Simulation summary

According to PBE, trigonal MgCdZnS₃ (magnesium cadmium zinc sulfide) in P3m1, trigonal has a hole effective mass (harmonic mean over directions) of 0.489 m_0, a shear modulus (VRH average) of 21.37 GPa, an E_Hill of 57.10 GPa, an elastic constant C11 of 91.84 GPa and an elastic constant C12 of 42.86 GPa.
According to rigid-ion Morse (force field), tetragonal BaAl₂TiO₆ (barium aluminum titanium oxide) in I-42m, tetragonal (remark: without LO-TO splitting) has a top zone-centre optical mode of 822 cm⁻¹.
According to PBE+D3(BJ), trigonal VSnSe₄ (vanadium tin selenide) in P-3m1, trigonal has a lattice constant a of 3.648 angstrom, a unit-cell parameter c of 11.65 angstrom, a calculated density of 6.004 g cm⁻³, a mean nearest-neighbour distance of 2.612 angstrom, a minimum first-shell distance around Sn of 2.681 angstrom and a distance from Sn to its farthest first-shell neighbor of 2.681 angstrom.
According to PBEsol, cubic perovskite SrTiO₃ (-1.5% uniaxial strain along [001]) has a V/N of 11.7 Å^3/atom. Measurements on unstrained SrTiO3 (Pm-3m) find a volume of 11.91 Å³/atom (diffraction).
According to PW91, cubic Li-Au-Sn compound Li₂AuSn in F-43m, cubic has a V/N of 17.5 Å^3/atom. Measurements on it find a volume of 16.68 Å³/atom (diffraction).
At the PBEsol level, hexagonal WC in P-6m2, hexagonal (on the lattice of WN) shows a DOS within ~0.2 eV of EF of 0.131 states/eV per atom, a shear modulus (VRH average) of 317.6 GPa, an E_Hill of 770.5 GPa, an elastic constant C11 of 829.6 GPa, an elastic constant C12 of 285.8 GPa and an elastic constant C13 of 205.0 GPa. As measured, unstrained WC (P-6m2) has a shear modulus of 270 GPa (ceramic, typical value), a Young's modulus of 710 GPa, a C11 of 720 GPa (single crystal, ultrasonic pulse-echo), a C12 of 254 GPa (single crystal) and a C13 of 267 GPa (single crystal).
At the PET-MAD-S 1.6 (machine-learned potential) level, VTiSi2 in Cmmm (remark: without LO-TO splitting) shows a top zone-centre optical mode of 378 cm⁻¹.
At the PBEsol0 level, cubic C in Fd-3m, cubic (+1.8% shear strain between [110] and [001]) shows a theoretical band-gap energy of 5.93 eV. Measurements on unstrained C (diamond, Fd-3m) find a band gap of 5.47 eV (300 K).
At the mBJ level, 2H-AlN (+3.6% uniaxial strain along [11-20], other dimensions held) shows a theoretical band-gap energy of 4.81 eV. In the lab, unstrained AlN (2H, P63mc) shows a band gap of 6.2 eV (300 K).
At the LDA level, β-GaSe in P63/mmc (started as P63/mmc) (remark: doubtful: it includes the strain energy of another functional's geometry) shows a total-energy difference E − E_P-6m2 of 0.40 meV per atom.
According to PBEsol, orthorhombic ordered PbZr₀.₅Ti₀.₅O₃ in Amm2, orthorhombic has a V/N of 13.6 Å^3/atom.
At the PBE+U level, orthorhombic NaSnVO₄ (sodium tin vanadium oxide) in Pmc2₁, orthorhombic shows a ΔHf of -2.22 eV atom⁻¹.
According to r2SCAN+rVV10, tetragonal KLaSn₂O₆ (potassium lanthanum tin oxide) in P4/mmm, tetragonal (+1% biaxial strain in the (110) plane) has a theoretical Eg^dir of 2.740 eV.
According to PBEsol, rhombohedral SrHfP₂ (strontium hafnium phosphide) in R-3m, rhombohedral (at 1.5 GPa) has a softest optical mode frequency at q = 0 (negative if unstable) of 112.0 cm⁻¹.
According to r2SCAN, cubic K2PtBr6 in Fm-3m (+1.2% shear strain between [110] and [001]) has a conduction-band effective mass of 0.47 m_0.
According to LDA, hexagonal Co₆TiSiGe₅ in P6mm, hexagonal (+1.5% uniaxial strain along [0001]) has a DOS within ~0.4 eV of EF of 0.818 states/eV per atom and a maximum site-projected spin moment of 0.000 μ_B.
At the PBE level, LiAg in Pm-3m (on the lattice of ScAg) (remark: without LO-TO splitting) shows a top zone-centre optical mode of 215 cm⁻¹.
At the PBEsol level, AlSb in F-43m (+0.5% uniaxial strain along [111]) (remark: doubtful: the k-points may have missed a band edge, or a crossing of bands) shows a conduction-band effective mass of 0.34 m_0. In the lab, unstrained AlSb (F-43m) shows an electron mass of 0.39 m_e (300 K).
At the WC level, rhombohedral ordered W₀.₅Mo₀.₅ in R-3m, rhombohedral (at 6 GPa) shows a DOS within ~0.2 eV of EF of 0.750 states/eV per atom and a mean carrier speed at the Fermi energy of 6.983 10⁵ m/s.
According to LDA, tetragonal Sr₂TiRuO₆ (strontium titanium ruthenium oxide) in I4/m, tetragonal (+1.6% biaxial strain in the (001) plane) has a DOS within ~0.2 eV of EF of 0.388 states/eV per atom, a spin polarisation near the Fermi level of -26.94 % and a maximum site-projected spin moment of 1.131 μ_B.
At the HSE06 level, a 2D sheet of Sb₂SeTe₂ (-3% biaxial strain in its plane) shows a theoretical band-gap energy of 1.16 eV.
According to HSE06@PBE, orthorhombic B₂NP in Amm2, orthorhombic (at 3 GPa) has a theoretical Eg^dir of 1.596 eV.
According to PBEsol, tetragonal CdSiAs₂ in I-42d, tetragonal (on the lattice of ZnSiAs2) has a mean nearest-neighbour distance of 2.352 angstrom and a mean bond length between the Cd site and its 4 nearest neighbours of 2.524 angstrom.
According to PBEsol, tetragonal Pt-Ni-Cu-Ga compound PtNiCu₄Ga₄ in P4mm, tetragonal (remark: doubtful: the k-mesh, or the interpolation on it, may be too coarse) has a DOS within ~0.2 eV of EF of 0.437 states/eV per atom.